Calculated properties

compound; symmetry; system; measured; method; remark; result
Y2Ga2Se; #166; (11-20) face, t_film = 6.1 Å; -; DFT (LDA); -; theoretical band gap 0.00 eV
PdSbF6; #225; -; -; DFT-HSE06; doubtful: it includes the strain energy of another functional's geometry; energy of formation -1.85 eV/atom
K2PdF3Br; #38; (010) face, t_film = 19.8 Å; -; DFT-HSE06; -; ionization energy 5.74 eV
Mg5Rh6Cu; C2/m; Au substituting for Rh (next to 2 Cu, 6 Mg and 6 Rh), 1 in 12; -; DFT-PBEsol; -; substitution energy -0.83 eV
V2MoRu; #123; -; -; DFT-PBEsol; -; density of states within about 0.4 eV of the Fermi level 0.667 states/eV per atom
ziesite (Cu2V2O7); -; -; optical gap = 1.91 eV (at 0.11 GPa, at room temperature, by optical absorption, on a single crystal); HSEsol; not the ground state; theoretical band gap 2.97 eV
β-Si3N4; #176; -; Si3N4 (amorphous): band gap = 5.0 eV (stoichiometric); DSH; -; "theoretical widest gap near the Fermi level 7.161 eV; theoretical gap between filled and empty levels 7.161 eV"
SrLaY2Co; #123; neutral point defect Y_Sr, simulation box of 30 atoms; -; WC; -; density of states within about 0.4 eV of the Fermi level 1.269 states/eV per atom